Simulation summary

[GGA-PBEsol] ordered Cd0.5Zn0.5Cl2 (space group I-4), -1% (100) biaxial strain: average volume per atom = 27.6 Å³/atom
[LDA+U] Ca3TiO5 (calcium titanium oxide) (space group I4/mcm): average volume per atom = 12.4 Å³/atom
[GGA-PBEsol] Cd3Sb2 (cadmium antimonide) (space group Pn-3m): average volume per atom = 29.8 Å³/atom
[GGA-PBEsol] δ-AuSn (space group P63/mmc), +1% biaxial strain in the (10-10) plane: average volume per atom = 22.6 Å³/atom; vs expt.: unstrained AuSn (P63/mmc): volume 22.35 Å³/atom (diffraction)
[GGA-PBEsol] Nb-Mo-Al compound Nb3Mo3Al2 (space group Pmm2): average volume per atom = 15.9 Å³/atom
[GGA-PBE] TaWN2 (tantalum tungsten nitride) (space group P3m1), +0.8% (0001) biaxial strain: average volume per atom = 12.7 Å³/atom
[LDA] C15 ZrMo2 (space group Fd-3m), +1.6% biaxial strain in the (001) plane: average volume per atom = 17.7 Å³/atom; vs expt.: unstrained ZrMo2 (Fd-3m): volume 18.20 Å³/atom (diffraction)
[r²SCAN] Fe3NiB2 (iron nickel boride) (space group Cmcm), -1% (001) biaxial strain: average volume per atom = 8.9 Å³/atom